Relaxed structures from a DFT study of interstitial P in Bi2Te3 (R-3m)

They can include metastable forms and reference structures, such as a clean host or a free molecule. Learned potentials proposed many of the starting structures, and made any amorphous part.

A periodic cell (Bi38PTe57, charge +3), relaxed in r2SCAN+rVV10:
96
Lattice="-4.3949 10.1496 -10.4599 -15.3822 3.8061 0 -4.3949 12.687 10.4599" pbc="T T T"
Te -19.771 13.965 -10.439
Bi -17.543 12.746 -8.4
Bi -13.174 12.691 -8.384
Bi -8.794 12.707 -8.37
Te -4.352 7.592 -6.718
Te -15.38 11.441 -6.688
Te -10.977 11.425 -6.689
Te -6.596 11.391 -6.696
Te -17.579 15.244 -6.707
Te -13.156 15.228 -6.69
Te -8.767 15.263 -6.71
Te -13.221 10.16 -3.762
Te -8.773 10.169 -3.758
Te -15.409 13.988 -3.75
Te -10.989 13.974 -3.757
Te -6.583 13.974 -3.759
Te -17.611 17.822 -3.75
Te -10.96 6.322 -3.701
Te -6.564 6.403 -3.705
Te -17.578 10.161 -3.702
Te -4.361 10.196 -3.717
Te -13.197 17.824 -3.737
Te -8.811 17.807 -3.744
Bi -10.987 8.895 -2.129
Bi -13.196 12.71 -2.083
Bi -8.786 12.69 -2.07
Bi -15.397 16.538 -2.097
Bi -11.008 16.508 -2.07
Bi -6.6 16.503 -2.096
Bi -4.364 5.111 -1.994
Bi -15.375 8.909 -2.006
Bi -6.521 8.953 -2.032
Bi -17.548 12.699 -2.001
Bi -19.787 16.555 -2.035
Bi -17.583 20.339 -2.041
Bi -13.144 20.313 -1.96
Bi -8.873 20.302 -2.003
Bi -8.693 5.329 -1.874
Te -10.988 11.378 -0.065
Te -13.227 15.253 -0.069
Te -10.973 3.785 -0.002
Te -2.199 3.82 0.023
Te -13.17 7.622 0.046
Te -4.4 7.641 0.011
Te -8.794 7.658 -0.008
Te -15.357 11.449 0.017
Te -6.603 11.445 0
Te -17.591 15.259 0.012
Te -8.773 15.267 -0.031
Te -10.985 19.013 0.025
Te -19.818 19.075 0.01
Te -15.42 19.051 0.015
Te -21.994 22.842 0.022
Te -17.612 22.841 0.046
Te -6.584 3.853 0.07
Te -13.158 22.837 0.061
Bi -10.978 13.924 1.661
Bi -13.185 9.94 1.927
Bi -15.44 6.307 2.042
Bi -17.579 10.166 2.01
Bi -4.441 10.168 2.021
Bi -15.523 14.049 1.974
Bi -6.578 13.967 1.999
Bi -17.671 17.799 2.031
Bi -13.37 17.774 1.966
Bi -8.643 17.808 2.005
Bi -10.963 6.3 2.064
Bi -6.587 6.383 2.086
Bi -8.807 10.222 2.097
Bi -10.975 21.519 2.082
Bi -19.753 21.582 2.105
Bi -15.394 21.581 2.07
Te -11.083 16.366 3.644
Te -10.977 8.848 3.724
Te -15.371 8.876 3.707
Te -17.592 12.711 3.715
Te -13.147 12.839 3.683
Te -8.853 12.756 3.666
Te -19.804 16.5 3.743
Te -15.46 16.527 3.732
Te -13.19 20.264 3.73
Te -6.607 8.932 3.76
Te -6.586 16.486 3.754
Te -17.58 20.3 3.777
P -11.617 14.288 5.098
Te -15.388 11.436 6.715
Te -10.978 11.481 6.831
Te -6.622 11.46 6.758
Te -17.601 15.189 6.757
Te -8.817 15.231 6.821
Te -13.158 15.265 6.848
Te -19.763 19.047 6.762
Bi -17.558 17.682 8.408
Bi -15.459 13.878 8.508
Bi -6.539 13.992 8.473
Bi -10.892 13.97 8.68

A periodic cell (Bi38PTe57, atomic moments summing to 0.6 μB), relaxed in r2SCAN+rVV10:
96
Lattice="-4.3949 10.1496 -10.4599 -15.3822 3.8061 0 -4.3949 12.687 10.4599" pbc="T T T"
Te -4.39 10.143 -10.426
Bi -8.693 12.799 -8.578
Bi -13.304 12.75 -8.526
Bi -17.615 12.666 -8.396
Te -13.243 15.277 -6.795
Te -8.754 15.273 -6.778
Te -4.418 7.622 -6.706
Te -15.36 11.377 -6.748
Te -6.653 11.448 -6.737
Te -17.575 15.217 -6.716
Te -10.96 12.242 -6.57
P -10.963 9.908 -5.954
Te -17.597 10.118 -3.793
Te -13.158 10.076 -3.811
Te -4.403 10.151 -3.761
Te -15.354 13.9 -3.797
Te -11.001 6.363 -3.743
Te -6.591 6.36 -3.718
Te -8.751 10.188 -3.654
Te -6.6 13.973 -3.713
Te -17.571 17.779 -3.747
Te -13.149 17.782 -3.695
Te -8.804 17.777 -3.701
Te -10.948 14.071 -3.594
Bi -13.203 5.101 -2.068
Bi -4.375 5.084 -2.055
Bi -15.385 8.907 -2.07
Bi -17.537 12.68 -2.114
Bi -13.186 12.656 -2.071
Bi -19.743 16.496 -2.058
Bi -15.355 16.493 -2.058
Bi -8.778 5.091 -2.045
Bi -10.979 8.881 -2.017
Bi -6.53 8.905 -1.995
Bi -6.574 16.516 -2.036
Bi -17.552 20.294 -2.014
Bi -13.179 20.309 -1.997
Bi -8.77 20.315 -2.023
Bi -8.741 12.726 -1.948
Bi -10.965 16.546 -1.917
Te -15.374 11.411 -0.053
Te -17.584 15.128 -0.071
Te -13.194 15.13 -0.053
Te -15.387 18.904 -0.077
Te -11.033 3.831 -0.011
Te -6.621 3.828 -0.035
Te -2.141 3.842 -0.025
Te -13.23 7.621 -0.023
Te -8.795 7.608 -0.007
Te -4.373 7.59 -0.013
Te -10.992 11.398 -0.005
Te -6.57 11.413 0.021
Te -19.794 18.999 -0.018
Te -21.985 22.836 0.021
Te -17.566 22.817 0.045
Te -8.775 15.251 0.05
Te -10.986 19.093 0.057
Te -13.241 22.838 0.059
Bi -17.64 17.637 1.943
Bi -11.046 6.376 1.992
Bi -6.612 6.365 1.993
Bi -13.217 10.132 2.008
Bi -8.82 10.136 2.009
Bi -4.417 10.106 2.018
Bi -17.567 10.181 2.021
Bi -15.41 13.922 2.015
Bi -11.006 13.911 2.014
Bi -13.182 17.644 1.978
Bi -19.814 21.531 1.995
Bi -11.024 21.573 2.028
Bi -15.402 6.32 2.065
Bi -6.617 13.936 2.052
Bi -8.818 17.76 2.057
Bi -15.435 21.368 2.126
Te -15.382 8.878 3.735
Te -11.006 8.884 3.713
Te -6.608 8.868 3.717
Te -17.575 12.679 3.738
Te -13.198 12.663 3.715
Te -8.806 12.657 3.728
Te -19.781 16.434 3.713
Te -15.4 16.443 3.691
Te -10.997 16.437 3.722
Te -6.605 16.476 3.734
Te -17.68 20.084 3.675
Te -13.153 20.12 3.687
Te -15.374 11.433 6.747
Te -13.191 15.225 6.747
Te -19.82 19.006 6.733
Te -10.984 11.425 6.756
Te -6.599 11.426 6.754
Te -17.562 15.219 6.751
Te -8.79 15.203 6.755
Bi -6.599 13.939 8.475
Bi -15.345 13.95 8.47
Bi -10.981 13.962 8.458

A periodic cell (Bi20PTe30, atomic moments summing to 0.6 μB), relaxed in r2SCAN+rVV10 with forces of up to 0.24 eV/Å left:
51
Lattice="-10.9873 3.8061 0 -2.1975 6.3435 -10.4599 -2.1975 -8.8809 -10.4599" pbc="T T T"
Te -4.414 -2.515 -20.88
Bi -8.851 -0.055 -18.953
Bi -13.213 0.022 -18.805
Te -11.01 -1.285 -17.094
Te -6.67 -1.295 -17.129
Te -13.249 2.558 -17.075
Te -13.193 -2.454 -14.269
Te -8.811 -2.461 -14.252
Te -4.429 -2.496 -14.264
Te -10.998 1.393 -14.258
Te -6.568 1.256 -14.213
Te -13.339 5.138 -14.198
Bi -6.634 -3.798 -12.521
Bi -11.031 -3.693 -12.495
Bi -4.453 -0.024 -12.473
Bi -13.215 0.068 -12.536
Bi -8.839 0.063 -12.5
Bi -11.094 3.942 -12.525
Bi -6.459 3.76 -12.388
Bi -13.176 7.673 -12.421
Te -4.418 -5.07 -10.489
Te -6.668 -1.274 -10.453
Te -8.826 2.577 -10.451
Te -6.586 6.269 -10.482
Te -8.841 -4.978 -10.396
Te -2.208 -1.258 -10.447
Te -11.055 -1.204 -10.442
Te -4.338 2.494 -10.378
Te -10.958 6.397 -10.353
Bi -4.439 -2.552 -8.464
Bi -8.879 -2.534 -8.464
Bi -2.246 -6.334 -8.363
Bi -10.997 1.258 -8.376
Bi -6.654 1.274 -8.409
Bi -2.151 1.277 -8.35
Bi -4.409 5.053 -8.369
Bi -8.793 5.059 -8.342
Te -6.682 -3.945 -6.81
Te -2.285 -3.806 -6.661
Te -8.838 -0.05 -6.653
Te -4.401 -0.012 -6.728
Te -10.99 3.762 -6.608
Te -6.609 3.756 -6.613
Te -2.23 3.768 -6.61
Te -5.941 -1.889 -4.311
Te -4.413 2.533 -3.788
Te -2.112 -1.25 -3.739
Te -8.784 2.679 -3.693
P -7.688 -0.365 -3.614
Bi -2.205 1.294 -2.054
Bi -6.618 1.385 -1.897

A periodic cell (Bi20PTe30, charge +2, net moment 1 μB), relaxed in HSE06 with forces of up to 0.20 eV/Å left:
51
Lattice="-10.9873 3.8061 0 -2.1975 6.3435 -10.4599 -2.1975 -8.8809 -10.4599" pbc="T T T"
Bi -13.27 -0.26 -18.998
Bi -8.828 -0.024 -18.913
Te -11.02 -1.326 -17.2
Te -6.598 -1.273 -17.233
Te -13.154 2.376 -17.224
P -3.856 -0.53 -15.66
Te -13.158 -2.452 -14.287
Te -8.789 -2.492 -14.283
Te -10.886 1.289 -14.273
Te -8.725 5.09 -14.266
Te -6.46 1.324 -14.202
Te -13.18 5.082 -14.19
Te -4.308 -2.507 -14.119
Bi -11.012 -3.767 -12.58
Bi -8.694 0.025 -12.56
Bi -10.88 3.745 -12.556
Bi -13.125 7.705 -12.558
Bi -6.792 -3.873 -12.492
Bi -13.016 -0.014 -12.459
Bi -6.545 3.857 -12.52
Bi -4.311 0.147 -12.274
Te -8.82 -5.072 -10.519
Te -4.364 -5.062 -10.489
Te -10.917 -1.276 -10.483
Te -8.731 2.534 -10.492
Te -10.976 6.326 -10.476
Te -6.573 6.359 -10.493
Te -6.575 -1.296 -10.43
Te -13.106 2.526 -10.43
Te -4.353 2.567 -10.438
Bi -2.219 -6.349 -8.636
Bi -4.325 -2.584 -8.41
Bi -8.615 -2.405 -8.367
Bi -10.933 1.269 -8.395
Bi -6.523 1.274 -8.376
Bi -8.753 5.027 -8.432
Bi -4.41 5.097 -8.401
Bi -2.188 1.191 -8.349
Te -6.55 -3.855 -6.69
Te -2.151 -3.869 -6.74
Te -4.383 -0.062 -6.655
Te -2.231 3.741 -6.69
Te -10.96 3.755 -6.662
Te -6.578 3.777 -6.68
Te -8.737 0 -6.632
Te -2.135 -1.217 -3.824
Te -8.752 2.585 -3.829
Te -4.395 2.586 -3.822
Bi -6.588 1.27 -2.085
Bi -2.187 1.286 -2.125
Te -10.979 3.805 -0.055

A periodic cell (Bi20PTe30, charge +1), relaxed in HSE06 with forces of up to 0.14 eV/Å left:
51
Lattice="-10.9873 3.8061 0 -2.1975 6.3435 -10.4599 -2.1975 -8.8809 -10.4599" pbc="T T T"
Bi -8.745 -0.029 -18.874
Bi -13.051 0.054 -18.901
Te -13.163 2.558 -17.152
Te -10.936 -1.279 -17.13
Te -6.576 -1.292 -17.109
Te -4.176 -4.7 -16.839
Te -10.955 1.365 -14.271
Te -6.581 1.358 -14.277
Te -13.15 -2.479 -14.236
Te -8.755 -2.474 -14.236
Te -4.336 -2.414 -14.242
Te -13.169 5.165 -14.246
Bi -4.418 0.059 -12.553
Bi -6.623 3.856 -12.559
Bi -10.957 -3.798 -12.539
Bi -6.547 -3.746 -12.542
Bi -13.134 0.052 -12.533
Bi -8.777 0.065 -12.538
Bi -11.008 3.851 -12.536
Bi -13.191 7.644 -12.483
Te -2.239 -1.356 -10.581
Te -4.363 -5.1 -10.503
Te -8.723 -5.033 -10.46
Te -6.603 -1.235 -10.501
Te -8.822 2.57 -10.471
Te -13.141 -5.062 -10.437
Te -10.979 -1.188 -10.421
Te -4.434 2.597 -10.435
Te -11.005 6.346 -10.394
Te -6.52 6.324 -10.416
Bi -2.455 1.03 -8.634
Bi -4.484 -2.651 -8.459
Bi -11.056 1.21 -8.511
Bi -2.194 -6.355 -8.398
Bi -8.775 -2.526 -8.41
Bi -6.69 1.26 -8.437
Bi -8.747 5.12 -8.401
Bi -4.341 5.077 -8.349
Te -4.551 -0.175 -6.78
Te -6.625 -3.859 -6.684
Te -2.252 -3.83 -6.71
Te -8.879 0.014 -6.719
Te -6.589 3.761 -6.683
Te -10.894 3.84 -6.576
P -1.895 1.667 -6.082
Te -6.598 -1.192 -3.786
Te -2.16 -1.227 -3.751
Te -8.745 2.599 -3.741
Te -4.344 2.601 -3.748
Bi -6.583 1.279 -2.03
Bi -2.143 1.307 -2.028

A periodic cell (Bi20PTe30, net moment 1 μB), relaxed in HSE06 with forces of up to 0.11 eV/Å left:
51
Lattice="-10.9873 3.8061 0 -2.1975 6.3435 -10.4599 -2.1975 -8.8809 -10.4599" pbc="T T T"
Bi -13.186 -0.071 -18.868
Bi -8.762 -0.004 -18.88
Te -13.235 2.474 -17.158
Te -6.604 -1.354 -17.135
Te -10.94 -1.263 -17.128
Te -8.778 -2.51 -14.265
Te -4.425 -2.512 -14.312
Te -11.029 1.321 -14.312
Te -6.671 1.346 -14.312
Te -13.238 5.143 -14.303
Te -13.169 -2.452 -14.196
Bi -8.86 0.041 -12.551
Bi -4.465 0.032 -12.622
Bi -11.045 3.829 -12.6
Bi -6.647 3.806 -12.565
Bi -10.951 -3.804 -12.5
Bi -6.603 -3.811 -12.547
Bi -13.24 0.069 -12.547
Bi -13.172 7.569 -12.437
Te -11.043 -1.35 -10.58
Te -2.311 -1.251 -10.583
Te -4.505 2.537 -10.555
Te -8.783 -5.097 -10.456
Te -4.403 -5.059 -10.477
Te -6.668 -1.248 -10.52
Te -8.911 2.573 -10.531
Te -13.146 10.087 -10.468
Te -10.969 6.274 -10.414
Te -6.531 6.316 -10.393
Bi -11.147 1.17 -8.616
Bi -4.497 -2.562 -8.498
Bi -6.731 1.247 -8.463
Bi -2.345 1.181 -8.525
Bi -2.246 -6.438 -8.42
Bi -8.856 -2.555 -8.448
Bi -4.347 5.001 -8.38
Bi -8.683 5.108 -8.322
P -12.27 3.01 -6.97
Te -2.294 -3.914 -6.813
Te -8.964 0.004 -6.772
Te -4.59 -0.008 -6.793
Te -6.663 -3.81 -6.72
Te -6.54 3.731 -6.674
Te -2.171 3.653 -6.68
Te -10.408 4.157 -5.974
Te -6.636 -1.212 -3.826
Te -2.134 -1.23 -3.674
Te -8.687 2.448 -3.686
Te -4.362 2.52 -3.74
Bi -6.557 1.211 -1.992
Bi -2.173 1.257 -2.005

A periodic cell (Bi20PTe30, charge -1), relaxed in HSE06 with forces of up to 0.12 eV/Å left:
51
Lattice="-10.9873 3.8061 0 -2.1975 6.3435 -10.4599 -2.1975 -8.8809 -10.4599" pbc="T T T"
Bi -13.195 -0.09 -18.856
Bi -8.755 -0.013 -18.879
Te -13.233 2.472 -17.154
Te -6.596 -1.37 -17.125
Te -10.919 -1.238 -17.119
Te -8.771 -2.511 -14.259
Te -4.418 -2.518 -14.298
Te -11.034 1.316 -14.302
Te -6.693 1.368 -14.319
Te -13.244 5.146 -14.314
Te -13.16 -2.448 -14.185
Bi -4.465 0.049 -12.623
Bi -11.054 3.836 -12.606
Bi -6.629 3.819 -12.562
Bi -10.954 -3.803 -12.497
Bi -6.603 -3.814 -12.54
Bi -13.235 0.024 -12.536
Bi -8.862 0.054 -12.539
Bi -13.154 7.591 -12.449
Te -11.035 -1.373 -10.589
Te -2.342 -1.236 -10.606
Te -4.527 2.555 -10.592
Te -4.4 -5.048 -10.47
Te -6.665 -1.244 -10.513
Te -8.921 2.584 -10.541
Te -13.136 10.069 -10.473
Te -8.774 -5.099 -10.442
Te -10.98 6.272 -10.411
Te -6.493 6.333 -10.378
Bi -11.154 1.168 -8.608
Bi -8.857 -2.553 -8.45
Bi -4.5 -2.561 -8.49
Bi -2.35 1.103 -8.527
Bi -6.735 1.269 -8.475
Bi -2.255 -6.45 -8.409
Bi -4.34 4.98 -8.378
Bi -8.707 5.125 -8.285
P -12.242 3.004 -7.017
Te -2.294 -3.944 -6.821
Te -8.975 0.026 -6.785
Te -4.618 -0.005 -6.787
Te -6.668 -3.8 -6.716
Te -2.157 3.623 -6.686
Te -6.538 3.74 -6.675
Te -10.393 4.199 -6.025
Te -6.656 -1.209 -3.838
Te -2.129 -1.206 -3.692
Te -8.657 2.437 -3.678
Te -4.362 2.52 -3.724
Bi -6.579 1.197 -1.978
Bi -2.178 1.251 -1.988

A periodic cell (Bi20PTe30, charge -3), relaxed in HSE06 with forces of up to 0.12 eV/Å left:
51
Lattice="-10.9873 3.8061 0 -2.1975 6.3435 -10.4599 -2.1975 -8.8809 -10.4599" pbc="T T T"
Bi -13.059 -0.153 -18.777
Bi -8.817 -0.051 -18.82
Te -13.227 2.547 -17.188
Te -6.536 -1.334 -17.102
Te -10.881 -1.242 -17.073
Te -8.765 -2.696 -14.372
Te -11.138 1.345 -14.447
Te -6.735 1.398 -14.417
Te -4.447 -2.508 -14.306
Te -13.346 5.213 -14.324
Te -13.118 -2.515 -14.2
Bi -8.971 0.039 -12.771
Bi -11.103 3.822 -12.726
Bi -13.282 -0.006 -12.567
Bi -4.558 0.086 -12.638
Bi -6.665 3.806 -12.599
Bi -10.915 -3.84 -12.498
Bi -6.603 -3.774 -12.501
Bi -13.145 7.529 -12.318
Te -9.002 2.393 -10.859
Te -2.4 -1.156 -10.671
Te -11.05 -1.316 -10.622
Te -6.768 -1.169 -10.601
Te -4.614 2.564 -10.604
Te -4.407 -5.039 -10.509
Te -8.747 -5.101 -10.398
Te -13.076 10.038 -10.411
Te -10.874 6.169 -10.328
Te -6.417 6.273 -10.295
Bi -11.306 1.268 -8.653
Bi -2.243 -6.407 -8.47
Bi -8.875 -2.44 -8.455
Bi -4.607 -2.421 -8.548
Bi -2.373 1.176 -8.488
Bi -6.999 1.663 -8.475
Bi -8.387 4.589 -8.247
Bi -4.247 5 -8.247
P -12.245 3.128 -6.958
Te -2.379 -3.882 -6.901
Te -4.684 0.022 -6.858
Te -9.078 0.17 -6.861
Te -6.718 -3.7 -6.748
Te -2.055 3.609 -6.588
Te -6.247 3.79 -6.313
Te -10.179 3.956 -6.021
Te -6.68 -1.152 -3.869
Te -2.057 -1.266 -3.621
Te -4.306 2.459 -3.634
Te -8.607 2.361 -3.537
Bi -6.516 1.15 -1.854
Bi -2.135 1.201 -1.918

A periodic cell (Bi20PTe30, charge +1, net moment 2 μB), relaxed in HSE06:
51
Lattice="-10.9873 3.8061 0 -2.1975 6.3435 -10.4599 -2.1975 -8.8809 -10.4599" pbc="T T T"
Bi -13.177 -0.013 -18.902
Bi -8.759 -0.005 -18.879
Te -10.992 -1.344 -17.209
Te -13.196 2.482 -17.165
Te -6.6 -1.318 -17.133
Te -8.76 -2.54 -14.31
Te -4.371 -2.476 -14.292
Te -10.986 1.33 -14.302
Te -6.614 1.333 -14.326
Te -13.202 5.145 -14.3
Te -13.115 -2.337 -14.155
Bi -6.572 -3.774 -12.567
Bi -8.803 0.006 -12.603
Bi -4.434 0.045 -12.582
Bi -6.705 3.798 -12.596
Bi -11.005 3.853 -12.613
Bi -10.918 -3.808 -12.513
Bi -13.195 0.163 -12.49
Bi -13.195 7.606 -12.511
Te -8.839 2.456 -10.559
Te -4.489 2.582 -10.564
Te -8.757 -5.086 -10.487
Te -4.384 -5.053 -10.477
Te -11 -1.338 -10.539
Te -6.611 -1.262 -10.512
Te -2.224 -1.209 -10.525
Te -10.978 6.37 -10.546
Te -6.477 6.365 -10.485
Bi -11.031 1.086 -8.618
Bi -2.329 1.355 -8.594
Bi -8.705 5.109 -8.574
Bi -6.637 1.25 -8.469
Bi -2.202 -6.386 -8.419
Bi -8.787 -2.567 -8.438
Bi -4.418 -2.523 -8.438
Bi -4.362 5.067 -8.385
P -11.05 3.753 -7.822
Te -8.86 -0.025 -6.765
Te -4.423 -0.003 -6.754
Te -6.611 -3.828 -6.705
Te -2.228 -3.833 -6.738
Te -2.174 3.73 -6.695
Te -6.634 3.759 -6.746
Te -10.899 4.014 -5.479
Te -6.598 -1.197 -3.866
Te -4.33 2.586 -3.803
Te -2.262 -1.238 -3.723
Te -8.672 2.489 -3.73
Bi -6.499 1.261 -2.036
Bi -2.159 1.365 -2.032
Te -10.976 3.808 -0.013

A periodic cell (Bi20PTe30, charge +3), relaxed in DD-RSH-CAM with forces of up to 0.14 eV/Å left:
51
Lattice="-10.9873 3.8061 0 -2.1975 6.3435 -10.4599 -2.1975 -8.8809 -10.4599" pbc="T T T"
Te -15.346 1.267 -20.885
Bi -13.071 0.041 -18.888
Bi -8.717 0.035 -18.777
Te -6.617 -1.336 -17.094
Te -10.959 -1.244 -17.072
Te -13.181 2.488 -17.1
Te -4.368 -2.436 -14.321
Te -10.974 1.355 -14.298
Te -6.608 1.367 -14.343
Te -13.173 5.19 -14.323
Te -13.194 -2.539 -14.241
Te -8.76 -2.486 -14.246
Bi -4.419 0.079 -12.632
Bi -6.694 3.82 -12.585
Bi -10.989 3.886 -12.61
Bi -10.861 -3.93 -12.518
Bi -6.539 -3.683 -12.502
Bi -8.793 0.063 -12.523
Bi -13.208 0.188 -12.537
Bi -13.169 7.653 -12.515
Te -13.197 2.529 -10.577
Te -8.753 -5.05 -10.504
Te -10.986 -1.262 -10.451
Te -6.592 -1.216 -10.468
Te -8.826 2.566 -10.468
Te -4.43 2.579 -10.508
Te -10.936 6.387 -10.521
Te -4.376 -5.001 -10.418
Te -6.601 6.359 -10.402
Bi -2.265 1.285 -8.738
Bi -11.043 1.049 -8.563
Bi -4.505 5.079 -8.478
Bi -8.756 -2.54 -8.405
Bi -4.397 -2.531 -8.374
Bi -6.649 1.308 -8.419
Bi -2.214 -6.384 -8.338
Bi -8.793 5.184 -8.334
Te -2.153 3.68 -6.776
Te -2.227 -3.856 -6.655
Te -8.845 -0.019 -6.704
Te -4.326 0.056 -6.721
Te -11.077 3.779 -6.676
Te -6.639 3.796 -6.658
Te -6.589 -3.802 -6.618
P -1.763 1.385 -5.335
Te -6.566 -1.194 -3.896
Te -8.736 2.567 -3.845
Te -4.279 2.665 -3.757
Te -2.186 -1.143 -3.712
Bi -6.548 1.278 -2.171
Bi -2.17 1.342 -1.824

A periodic cell (Bi20PTe30, charge +2, net moment 1 μB), relaxed in DD-RSH-CAM:
51
Lattice="-10.9873 3.8061 0 -2.1975 6.3435 -10.4599 -2.1975 -8.8809 -10.4599" pbc="T T T"
Bi -13.271 -0.257 -18.991
Bi -8.831 -0.022 -18.905
Te -11.023 -1.327 -17.171
Te -6.598 -1.272 -17.209
Te -13.145 2.367 -17.204
P -3.86 -0.524 -15.662
Te -8.787 -2.486 -14.312
Te -13.157 -2.449 -14.317
Te -10.888 1.289 -14.299
Te -6.457 1.328 -14.228
Te -13.177 5.085 -14.212
Te -4.313 -2.512 -14.137
Bi -11.009 -3.765 -12.59
Bi -8.693 0.023 -12.57
Bi -10.879 3.747 -12.565
Bi -13.123 7.705 -12.566
Bi -6.789 -3.872 -12.499
Bi -13.019 -0.016 -12.465
Bi -6.543 3.858 -12.529
Bi -4.31 0.145 -12.28
Te -8.826 -5.076 -10.518
Te -4.369 -5.063 -10.489
Te -10.911 -1.276 -10.483
Te -8.73 2.534 -10.492
Te -10.977 6.322 -10.477
Te -6.573 6.36 -10.493
Te -6.572 -1.294 -10.431
Te -13.103 2.525 -10.428
Te -4.353 2.572 -10.436
Bi -2.214 -6.35 -8.631
Bi -4.331 -2.583 -8.402
Bi -8.619 -2.408 -8.359
Bi -10.93 1.268 -8.386
Bi -6.525 1.273 -8.367
Bi -8.754 5.028 -8.422
Bi -4.41 5.097 -8.391
Bi -2.191 1.193 -8.339
Te -6.554 -3.861 -6.661
Te -2.154 -3.87 -6.718
Te -2.234 3.74 -6.662
Te -6.581 3.773 -6.652
Te -4.385 -0.067 -6.626
Te -8.738 -0.004 -6.606
Te -10.963 3.752 -6.634
Te -2.133 -1.215 -3.852
Te -8.75 2.589 -3.855
Te -4.392 2.591 -3.85
Te -6.524 -1.249 -3.834
Bi -6.587 1.271 -2.094
Bi -2.185 1.286 -2.136
Te -10.98 3.803 -0.058

A periodic cell (Bi20PTe30, charge +1), relaxed in DD-RSH-CAM:
51
Lattice="-10.9873 3.8061 0 -2.1975 6.3435 -10.4599 -2.1975 -8.8809 -10.4599" pbc="T T T"
Bi -8.746 -0.03 -18.863
Bi -13.055 0.054 -18.89
Te -10.939 -1.285 -17.102
Te -6.579 -1.296 -17.08
Te -8.825 2.481 -17.118
Te -13.165 2.556 -17.124
Te -4.184 -4.704 -16.816
Te -13.147 -2.476 -14.255
Te -8.75 -2.468 -14.265
Te -4.331 -2.411 -14.269
Te -10.954 1.368 -14.302
Te -6.58 1.362 -14.306
Te -13.168 5.168 -14.276
Bi -4.417 0.063 -12.562
Bi -6.625 3.857 -12.57
Bi -10.951 -3.797 -12.546
Bi -6.545 -3.746 -12.55
Bi -13.129 0.052 -12.542
Bi -8.777 0.065 -12.548
Bi -11.007 3.85 -12.547
Bi -13.19 7.642 -12.493
Te -2.241 -1.355 -10.582
Te -4.362 -5.096 -10.501
Te -8.722 -5.034 -10.459
Te -6.603 -1.235 -10.5
Te -8.822 2.571 -10.473
Te -13.14 -5.062 -10.439
Te -10.978 -1.192 -10.422
Te -4.442 2.6 -10.441
Te -11.004 6.345 -10.397
Te -6.524 6.324 -10.417
Bi -2.449 1.033 -8.63
Bi -11.056 1.215 -8.502
Bi -2.195 -6.354 -8.388
Bi -4.483 -2.649 -8.449
Bi -8.776 -2.524 -8.401
Bi -6.689 1.261 -8.428
Bi -8.75 5.115 -8.391
Bi -4.342 5.077 -8.341
Te -2.252 -3.831 -6.681
Te -4.547 -0.173 -6.75
Te -8.881 0.011 -6.692
Te -6.59 3.755 -6.656
Te -10.894 3.822 -6.553
P -1.897 1.66 -6.068
Te -6.601 -1.189 -3.815
Te -2.159 -1.223 -3.777
Te -8.745 2.604 -3.767
Te -4.343 2.607 -3.774
Bi -6.581 1.276 -2.04
Bi -2.143 1.306 -2.036

A periodic cell (Bi20PTe30, net moment 1 μB), relaxed in DD-RSH-CAM:
51
Lattice="-10.9873 3.8061 0 -2.1975 6.3435 -10.4599 -2.1975 -8.8809 -10.4599" pbc="T T T"
Bi -13.186 -0.07 -18.856
Bi -8.762 -0.003 -18.867
Te -6.605 -1.358 -17.106
Te -10.941 -1.262 -17.1
Te -13.237 2.472 -17.128
Te -8.775 -2.507 -14.293
Te -4.422 -2.51 -14.341
Te -11.027 1.324 -14.342
Te -6.672 1.349 -14.344
Te -13.235 5.148 -14.332
Te -13.166 -2.448 -14.224
Bi -6.602 -3.812 -12.557
Bi -8.859 0.041 -12.562
Bi -4.466 0.032 -12.634
Bi -13.237 0.072 -12.555
Bi -11.044 3.829 -12.611
Bi -6.649 3.808 -12.58
Bi -10.947 -3.804 -12.507
Bi -13.17 7.568 -12.444
Te -11.045 -1.348 -10.581
Te -2.309 -1.249 -10.582
Te -4.51 2.538 -10.56
Te -8.781 -5.099 -10.456
Te -4.403 -5.058 -10.477
Te -6.668 -1.248 -10.521
Te -8.91 2.575 -10.534
Te -13.147 10.088 -10.466
Te -10.964 6.275 -10.416
Te -6.532 6.311 -10.388
Bi -11.143 1.166 -8.609
Bi -4.498 -2.561 -8.487
Bi -6.733 1.249 -8.455
Bi -2.343 1.188 -8.518
Bi -2.247 -6.438 -8.412
Bi -8.858 -2.554 -8.439
Bi -4.346 4.999 -8.367
Bi -8.689 5.105 -8.309
P -12.287 3.002 -6.969
Te -2.296 -3.919 -6.784
Te -4.593 -0.009 -6.765
Te -6.667 -3.811 -6.692
Te -8.964 0 -6.741
Te -2.17 3.65 -6.647
Te -6.54 3.725 -6.645
Te -10.423 4.145 -5.952
Te -6.638 -1.208 -3.86
Te -4.358 2.523 -3.77
Te -2.127 -1.223 -3.699
Te -8.679 2.45 -3.709
Bi -6.549 1.207 -2
Bi -2.171 1.259 -2.011
